When an isolated sheet of TiPbCl6 in R3 (2-layer slab) is calculated with DFT-LDA (remark: doubtful), the electron affinity is 5.97 eV.

When 2H epsilon-GaSe is calculated with PBE+D3(BJ), the a-axis length is 3.773 Å, the unit-cell edge length c is 15.84 Å, the ρ is 5.056 g/cm^3, the mean nearest-neighbour distance is 2.460 Å and the average interlayer distance d is 7.922 Å. Measurements on GaSe (P-6m2) find a = 3.749, c = 15.907 Å (epsilon-GaSe, hexagonal layered, powder X-ray diffraction). Measurements on GaSe (phase not stated) find a density of 5.03 g/cm³ (298 K).

When PtCo2Fe in Pmmm is calculated with GGA-PBEsol, the magnetic moment is 1.59 Bohr magnetons per atom.

We ran r²SCAN on a neutral C vacancy defect (Vac_C) (next to 3 Ta and 3 Zr) in Ta3ZrC4 in P2_1/m (32-atom cell, μi = μi(pure element)) and found that its formation energy is 1.17 eV.

When PdNiSi2 in Pmn21 is calculated with GGA-PBE (remark: doubtful: it includes the strain energy of another functional's geometry), the E_form is -0.47 eV per atom.

When the (11-20) surface of LiInO2 in R-3m (6.4 Å film) is calculated with GGA-PBEsol, the calculated band gap is 1.55 eV. Measurements on LiInO2 (I41/amd) find an optical gap of 4.0 eV (from a Tauc plot, at an unstated temperature, by diffuse reflectance, on a powder).

We ran GGA-PBEsol on a TiHfSr2O6(100) slab in I4/m (d_slab = 5.6 Å) and found that its ionization potential is 5.36 eV.

We ran optB86b-vdW on an AlScAs2(11-20) slab in R-3m (d_slab = 7.6 Å) (remark: doubtful: it includes the strain energy of another functional's geometry) and found that its E_surf is 1.07 J/m².

When Zn6Se2STe3 in P31m is calculated with r2SCAN+SOC, the atomic volume is 25.1 Å3/atom.

We ran PET-MAD-S 1.6 (machine-learned potential) on MoCr2O9 in Cmmm and found that its isotropic shear modulus μ (Hill approximation) is 108.7 GPa, its Hill-averaged Young's modulus is 270.0 GPa and its frequency of the highest optical mode at Γ in the computed cell is 842.0 cm⁻¹.

When a N dopant on an O site (N_O) (site 6 of 6) in Ga3InO6 in Cm (1 in every 18 substituted) is calculated with r²SCAN, the a-axis length is 12.63 Å, the unit cell dimension b is 3.135 Å, the unit-cell edge length c is 5.955 Å, the ⟨d⟩ from the doped site to its 3 NNs is 1.958 Å and the atomic volume change ΔΩ/Ω0 is 0.825 %.

We ran GGA-PBE on a neutral C-on-N antisite (C_N) in Hf4C3N in Pm-3m (32-atom simulation cell) and found that its mean density of states in a window of roughly ±0.4 eV centred on EF is 0.182 states/eV per atom.

We ran PBE0@PBE on HfSSe in P3m1 and found that its calculated Eg^dir is 3.213 eV.

When an isolated sheet of Sb2As2P3I3 is calculated with GGA-PBE, the E_form is -0.04 eV per atom.

We ran EAM (force field) on Al2AgNi in R-3m (remark: doubtful: it relaxed to a cell whose proportions differ from the given one's by over 8%; without LO-TO splitting) and found that its highest phonon wavenumber at q = 0 (without LO–TO splitting) is 279 cm⁻¹.

We ran PET-OMat-S (machine-learned potential) on TiNb5C3N3 in Cm and found that its E_form is -0.87 eV per atom.